First-principles data

LuTaO4 (space group P-4m2, tetragonal) by WC -> volume per atom 11.0 Å³/atom; vs experimental value: LuTaO4 (P2/c): volume = 11.92 Å³/atom (diffraction)
InGa2Bi3 (space group P3m1, trigonal) by PET-OMAD-S (machine-learned potential) -> volume per atom 33.7 Å³/atom
W7Mo (space group P-4m2, tetragonal), +0.8% [001] uniaxial strain by GFN1-xTB (tight binding) -> volume per atom 17.9 Å³/atom
GaAl5PAs5 (space group Cm, monoclinic) by GGA-PBEsol -> volume per atom 22.5 Å³/atom